DFT results

| formula | space group | case | functional | remark | result | lab value |
|---|---|---|---|---|---|---|
| MnRh5Ag2 | I4/mmm, tetragonal | - | DFT (PBEsol) | not the ground state | density ρ 11.60 g/cm^3; mean nearest-neighbor separation 2.623 angstrom; lattice constant a 3.813 angstrom; cell length c 15.47 angstrom; average distance from the Ag site to its 12 nearest neighbors 2.790 angstrom | - |
| SiH3F | P21/c, monoclinic | - | HSE06+D3 | - | density ρ 1.220 g/cm^3; mean nearest-neighbor separation 1.504 angstrom; lattice constant a 4.548 angstrom; unit-cell parameter b 7.799 angstrom; cell length c 8.559 angstrom; lattice parameter β (conventional cell) 116.0 ° | - |
| ZnN6 | C2, monoclinic | external pressure of 4 GPa | r2SCAN meta-GGA | - | density ρ 2.991 g/cm^3; mean nearest-neighbor separation 1.278 angstrom; shortest Zn nearest-neighbour distance 1.938 angstrom; distance from Zn to its farthest first-shell neighbor 2.062 angstrom; ΔV/V -15.02 % | - |
| PbBiSbB2O7 | R3, rhombohedral | - | HSE06 hybrid DFT | - | density ρ 6.840 g/cm^3; mean nearest-neighbor separation 1.656 angstrom; lattice constant a 5.053 angstrom; cell length c 22.12 angstrom; average distance from the Pb site to its 6 nearest neighbors 2.633 angstrom | - |
| FeMn2TiO6 | R3, rhombohedral | - | DFT (PBEsol) | - | density ρ 5.216 g/cm^3; mean nearest-neighbor separation 1.908 angstrom; lattice constant a 4.962 angstrom; cell length c 13.87 angstrom; average distance from the Fe site to its 6 nearest neighbors 2.061 angstrom | - |
| Sc2S2Te | P-3m1 | - | DFT (PBEsol) | - | density ρ 4.224 g/cm^3; mean nearest-neighbor separation 2.638 angstrom; lattice constant a 4.186 angstrom; cell length c 7.295 angstrom; average distance from the Sc site to its 4 nearest neighbors 2.550 angstrom | - |
| InGaAlSb3 | Pm, monoclinic | - | DFT (PBEsol) | - | density ρ 6.006 g/cm^3; mean nearest-neighbor separation 2.739 angstrom | - |
| Ca3Mn2CoRu3As6 | F222, orthorhombic | - | DFT (PBEsol) | - | density ρ 6.753 g/cm^3; mean nearest-neighbor separation 2.527 angstrom; lattice constant a 5.688 angstrom; unit-cell parameter b 10.52 angstrom; cell length c 17.13 angstrom; average distance from the As site to the atoms in its nearest-neighbour shell 2.433 angstrom | - |
| MnPt4Fe5 | P4/m, tetragonal | - | DFT (PBEsol) | - | density ρ 14.01 g/cm^3; mean nearest-neighbor separation 2.621 angstrom; lattice constant a 5.930 angstrom; cell length c 3.758 angstrom; average distance from the Fe site to its 12 nearest neighbors 2.654 angstrom | - |
| Ba2ZnSeO6 | Fm-3m, cubic | - | r2SCAN meta-GGA | - | density ρ 6.732 g/cm^3; mean nearest-neighbor separation 2.068 angstrom; lattice constant a 7.980 angstrom; average distance from the Zn site to its 6 nearest neighbors 2.150 angstrom | - |
| C16H4I4N4 | P-1, triclinic | - | HSE06+D3 | - | density ρ 2.838 g/cm^3; mean nearest-neighbor separation 1.368 angstrom; lattice constant a 5.904 angstrom; unit-cell parameter b 6.575 angstrom; cell length c 11.84 angstrom; average distance from the I site to the atoms in its nearest-neighbour shell 2.077 angstrom | - |
| Hf5P4 | I4/m, tetragonal | - | r2SCAN meta-GGA | - | density ρ 8.983 g/cm^3; mean nearest-neighbor separation 2.569 angstrom; lattice constant a 10.26 angstrom; cell length c 3.573 angstrom; average distance from the P site to its 6 nearest neighbors 2.638 angstrom | - |
| AuCu3-type UPb3 | Pm-3m, cubic | - | DFT (PBEsol) | - | density ρ 13.42 g/cm^3; mean nearest-neighbor separation 3.350 angstrom; lattice constant a 4.738 angstrom; average distance from the Pb site to its 12 nearest neighbors 3.350 angstrom | density = 12.98 g/cm³ (AuCu3 type, 298 K, X-ray diffraction), a = 4.792 Å |
| ReNCl | P4/nmm, tetragonal | - | DFT (PBEsol) | - | density ρ 8.488 g/cm^3; mean nearest-neighbor separation 2.273 angstrom; lattice constant a 3.380 angstrom; cell length c 8.073 angstrom; average distance from the Re site to its 4 nearest neighbors 2.008 angstrom | - |
| TiZr3SiGe | P-6m2, hexagonal | - | r2SCAN meta-GGA | - | density ρ 6.407 g/cm^3; mean nearest-neighbor separation 2.748 angstrom; lattice constant a 4.709 angstrom; cell length c 5.699 angstrom; average distance from the Zr site to the atoms in its nearest-neighbour shell 3.010 angstrom | - |
| Ti2RuNi2Si5 | I4mm, tetragonal | I4mm chemical order, 56% hetero-pairs | r2SCAN meta-GGA | - | density ρ 5.950 g/cm^3; mean nearest-neighbor separation 2.478 angstrom; lattice constant a 3.867 angstrom; cell length c 33.94 angstrom | - |
| C2H6N4S2 | P21/c, monoclinic | - | HSE06+D3 | - | density ρ 1.666 g/cm^3; mean nearest-neighbor separation 1.157 angstrom; lattice constant a 6.173 angstrom; unit-cell parameter b 4.551 angstrom; cell length c 11.96 angstrom; lattice parameter β (conventional cell) 117.0 ° | - |
| Li6PSe5Cl | F-43m | - | HSE06 hybrid DFT | - | density ρ 2.691 g/cm^3; mean nearest-neighbor separation 2.444 angstrom; lattice constant a 10.75 angstrom; average distance from the Se site to the atoms in its nearest-neighbour shell 2.334 angstrom | - |
| MgO | Fm-3m | - | r2SCAN meta-GGA | - | density ρ 3.627 g/cm^3; mean nearest-neighbor separation 2.097 angstrom; lattice constant a 4.195 angstrom; average distance from the Mg site to its 4 nearest neighbors 2.097 angstrom | density = 3.58 g/cm³ (Irtran 5), a = 4.211 Å (rock salt, single crystal, high-resolution theta-2theta synchrotron X-ray diffraction) |
| C8H21NO4Te | P-1, triclinic | - | rVV10 | - | density ρ 1.777 g/cm^3; mean nearest-neighbor separation 1.168 angstrom; lattice constant a 8.482 angstrom; unit-cell parameter b 8.745 angstrom; cell length c 9.361 angstrom; average distance from the Te site to its 4 nearest neighbors 1.867 angstrom | - |
| UFeGa5 | P4/mmm, tetragonal | - | DFT (PBEsol) | - | density ρ 9.155 g/cm^3; mean nearest-neighbor separation 2.587 angstrom; lattice constant a 4.200 angstrom; cell length c 6.607 angstrom; average distance from the Fe site to its 8 nearest neighbors 2.451 angstrom | a = 4.261, c = 6.734 Å (HoGa5Co type) |
| Ag3HfF7 | R3m, rhombohedral | - | r2SCAN meta-GGA | - | density ρ 6.883 g/cm^3; mean nearest-neighbor separation 2.133 angstrom; lattice constant a 7.330 angstrom; cell length c 9.879 angstrom; average distance from the Hf site to its 7 nearest neighbors 2.047 angstrom | - |
| Ni7Ag | Fmm2, orthorhombic | - | DFT (PBEsol) | - | density ρ 9.613 g/cm^3; mean nearest-neighbor separation 2.460 angstrom; lattice constant a 5.009 angstrom; unit-cell parameter b 8.211 angstrom; cell length c 8.715 angstrom; average distance from the Ni site to its 12 nearest neighbors 2.510 angstrom | - |
| TaNi2 | Fd-3m | - | r2SCAN meta-GGA | - | density ρ 13.10 g/cm^3; mean nearest-neighbor separation 2.510 angstrom; lattice constant a 6.714 angstrom; average distance from the Ni site to its 6 nearest neighbors 2.374 angstrom | - |